Task: estimate the r2SCAN result for V$_2$CH (space group Pbcn, no. 60).
Answer: heat of formation -0.5 eV/atom

Q: What does HSE06 give for Ra$_2$BiO$_3$I (space group P2$_1$, no. 4)?
A: The theoretical direct band gap is 4.73 eV.

Task: estimate the r2SCAN+U result for KMn$_2$O$_3$ (space group Cmc2$_1$, no. 36).
Answer: maximum atomic magnetic moment μ$_{max}$ 3.67 μ_B, magnetization 1.15 T, absolute spin polarisation at the Fermi level 100 % and energy of the lowest non-ferromagnetic order relative to the ferromagnetic state 7 meV per magnetic atom

Q: What does r2SCAN+U give for Na$_3$Cr$_5$O$_8$ (space group R$\bar{3}$m, no. 166)?
A: The heat of formation is -2.2 eV/atom.

Q: What does GW (G0W0 from HSE06) give for cubic CsHgCl$_3$ (space group Pm$\bar{3}$m, no. 221) (start: HSE06)?
A: The theoretical band-gap energy is 1.4 eV.

Q: What does r2SCAN give for perovskite-type CeRh$_3$B?
A: The atomic volume is 15 Å^3/atom.
In experiments on it, the volume is 14.56 Å³/atom (diffraction).

Q: What does r2SCAN with spin-orbit coupling give for LaAsTe (space group Pnma, no. 62)?
A: The valence-band-edge spin splitting calculated with r²SCAN is 0.000 meV, the Rashba parameter at the VBM (r2SCAN) is 0.00 eV Å, the r²SCAN spin-splitting energy ΔE at the CBM is 0.000 meV, the Rashba coupling strength α$_R$ at the bottom of the conduction band in r2SCAN is 0.00 eV Å and the valley splitting energy at the top of the valence band with the r2SCAN meta-GGA is 0.000 meV.

Task: estimate the r2SCAN result for MnFeCo3 (space group P2/m).
Answer: magnetic moment 2.3 μB/atom

Task: estimate the r2SCAN result for Li2HfP2 (space group P-3m1).
Answer: volumetric mass density 5.04 g cm⁻³, energy of cohesion 4.33 eV/atom and DOS at the Fermi level 0.02 per eV per atom

Q: What does r2SCAN give for Co3Pt (space group Pm-3m)?
A: The maximum atomic magnetic moment μ$_{max}$ is 2.12 μ_B, the magnetization is 1.52 T, the absolute spin polarisation at the Fermi level is 67 % and the energy of the lowest non-ferromagnetic order relative to the ferromagnetic state is 165 meV per magnetic atom.
Experiment gives Co3Pt (phase not stated) a saturation magnetisation of 1.382 T (chemically ordered).

Q: What does r2SCAN give for C15 NpNi$_2$?
A: The maximum atomic magnetic moment μ$_{max}$ is 3.41 μ_B, the magnetization is 0.00 T, the absolute spin polarisation at the Fermi level is 0.0 % and the energy of the lowest non-ferromagnetic order relative to the ferromagnetic state is -59 meV per magnetic atom.
Experiment gives NpNi2 (Fd-3m) a saturation moment per atom of 0.4 μB.

Task: estimate the r2SCAN+D3 result for (H$_3$O)SiH$_3$F$_2$ (space group R3, no. 146).
Answer: heat of formation -1.1 eV/atom

Q: What does PBE give for Li6BaSnO6 (space group R-3m)?
A: The atomic volume is 11 Å^3/atom.

Q: What does r2SCAN give for KCu$_4$Cl$_5$ (space group I$\bar{4}$, no. 82)?
A: The heat of formation is -0.9 eV/atom.

Task: estimate the r2SCAN result for Ba2CuWO6 (space group I4/mmm).
Answer: heat of formation -2.5 eV/atom

Q: What does PBE give for spinel tin(IV) nitride?
A: The heat of formation is 0.3 eV/atom.

Q: What does r2SCAN+rVV10 give for CsNa$_2$P (space group Fm$\bar{3}$m, no. 225)?
A: The volumetric mass density is 3.28 g cm⁻³ and the energy of cohesion is 1.97 eV/atom.

Task: estimate the PBE result for RbIF$_6$ (space group P6$_3$mc, no. 186).
Answer: volumetric mass density 1.81 g cm⁻³, energy above the lowest-energy combination of other phases -73 meV per atom and energy of cohesion 3.06 eV/atom

Task: estimate the r2SCAN result for OsIrB$_2$ (space group P$\bar{6}$m2, no. 187).
Answer: volumetric mass density 15.96 g cm⁻³, energy above the lowest-energy combination of other phases 43 meV per atom, energy of cohesion 7.13 eV/atom and DOS at the Fermi level 0.34 per eV per atom

Q: What does r2SCAN give for RbCdIn$_2$P$_3$ (space group P3m1, no. 156)?
A: The heat of formation is -0.4 eV/atom.

Task: estimate the r2SCAN+rVV10 result for RbSbTe2 (space group C2/c).
Answer: O$_2$ uptake by weight in the first reaction step 2.5 %

Task: estimate the r2SCAN result for Li$_3$CrH$_2$O$_2$ (space group Cmmm, no. 65).
Answer: volumetric mass density 2.77 g cm⁻³, energy above the lowest-energy combination of other phases -23 meV per atom and energy of cohesion 3.79 eV/atom

Task: estimate the HSEsol result for orthorhombic cesium tin tribromide.
Answer: heat of formation -1.3 eV/atom

Q: What does an optimally tuned hybrid (PBE-based, with a spin-orbit correction) give for TlZrF5 (space group P21/c)?
A: The theoretical direct–fundamental bandgap difference (optimally tuned hybrid functional) is 0.05 eV.

Task: estimate the HSE06+D3 result for PtO$_2$ (platinum(IV) oxide) (space group P$\bar{3}$1m, no. 162).
Answer: theoretical direct band gap 1.96 eV, volumetric mass density 12.23 g cm⁻³ and energy above the lowest-energy combination of other phases 107 meV per atom
When PtO2 (P-3m1) is measured, the density is 10.2 g/cm³.

Task: estimate the r2SCAN+U result for Fe3Cr4Nb3O20 (space group Cmmm).
Answer: volumetric mass density 5.12 g cm⁻³, energy above the lowest-energy combination of other phases 65 meV per atom and DOS at the Fermi level 0.19 per eV per atom

Q: What does r2SCAN give for Ag$_2$ReCl$_6$ (silver hexachlororhenate) (space group Fm$\bar{3}$m, no. 225)?
A: The heat of formation is -0.6 eV/atom.

Q: What does PBE give for CoSn-type RhPb?
A: The elastic shear modulus is 50 GPa and the E-modulus is 130 GPa.

Task: estimate the r2SCAN result for Y$_4$Zr$_3$O$_{12}$ (space group P1, no. 1).
Answer: theoretical band-gap energy 4.6 eV

Q: What does r2SCAN give for KAuSe$_2$ (space group P2/m, no. 10)?
A: The volumetric mass density is 5.47 g cm⁻³, the energy above the lowest-energy combination of other phases is 49 meV per atom and the energy of cohesion is 2.99 eV/atom.

Task: estimate the r2SCAN result for DyRhSi (space group I41md).
Answer: atomic volume 20 Å^3/atom

Q: What does r2SCAN give for ScVC$_2$ (space group R$\bar{3}$m, no. 166) (nonmagnetic calculation)?
A: The atomic volume is 10 Å^3/atom.